First-principles data

Compound & Symmetry & System & measured & Theory & Remark & Result \\
\hline
BiSbSeTe2 & - & 2D slab, bilayer, parallel stacking, Te over Sb & - & HSE03 & - & calculated bandgap energy 0.78 eV \\
MoS2 & - & sheet, two layers, turned 180°, S over a hollow & - & r2SCAN & - & EA 4.23 eV \\
Al2CuNi2RuTi2 & P4mm, No. 99 & periodic 2/2 multilayer & - & LDA & doubtful: it includes the strain energy of another functional's geometry & formation energy -0.49 eV atom⁻¹ \\
Mn2FeCoPt2Ni2 & P4mm & 2 + 2 superlattice & - & PBE & doubtful: it includes the strain energy of another functional's geometry & formation energy -0.10 eV atom⁻¹ \\
MgCu2-type Fe2Zr & - & - & ordered moment 2.11 μB (single crystal, for Fe, 4.2 K, polarized and unpolarized neutron diffraction) & PBE & - & density of states N(E) averaged over approximately E_F ± 0.4 eV 0.889 states/eV per atom; near-E_F spin polarization -14.30 %; maximum local spin moment 1.823 Bohr magnetons \\
CaAl2Si2-type As2BaCd2 & - & - & a = 4.513, c = 7.674 Å & r2SCAN & - & lattice parameter along the a axis 4.551 angstrom; unit-cell edge length c 7.736 angstrom; volumetric mass density 6.127 g/cm^3; nearest-neighbor distance averaged over all atoms 2.869 angstrom; avg. distance from Ba to its 6 NNs 3.327 angstrom \\
Sr2TiRuO6 & P4/mmm & - & - & PBEsol & doubtful: it includes the strain energy of another functional's geometry & formation energy -2.58 eV atom⁻¹ \\
ZrS2 (zirconium disulfide) & - & 2D slab, bilayer, 0° twist, S over deeper-lying S & - & PBE+D3(BJ) & - & EA 5.37 eV \\
MoReS2Se2 & Cm & - & - & rev-vdW-DF2 & - & density of states N(E) averaged over approximately E_F ± 0.4 eV 0.410 states/eV per atom \\
MoSe4W & P-6m2, No. 187 & - & - & rev-vdW-DF2 & doubtful: it includes the strain energy of another functional's geometry & formation energy -0.59 eV atom⁻¹ \\
MoReSe8W2 & P-6m2, No. 187 & periodic 2/2 multilayer & - & PBE & - & total magnetic moment per atom 0.03 μ_B/atom \\
Ta (tantalum) & Im-3m, No. 229 & - & volume 18.06 Å³/atom (diffraction) & r2SCAN & - & mean atomic volume 18.2 Å3/atom \\
HgPbMg2Se4 & P3m1 & 3 + 3 superlattice & - & PBE & doubtful: it includes the strain energy of another functional's geometry & formation energy -0.75 eV atom⁻¹ \\
Nb2CN & P-6m2 & 1 + 1 superlattice & - & WC & - & mean atomic volume 10.9 Å3/atom \\
Hg2SSe2TeZn2 & R3m, No. 160 & periodic 1/1 multilayer & - & SevenNet-l3i5 (machine-learned potential) & - & incompressibility 45 GPa \\
IMgPZn & Pc, No. 7 & periodic 2/2 multilayer & - & SevenNet-l3i5 (machine-learned potential) & - & Voigt–Reuss–Hill shear modulus 11.94 GPa; VRH-averaged elastic modulus E 31.32 GPa \\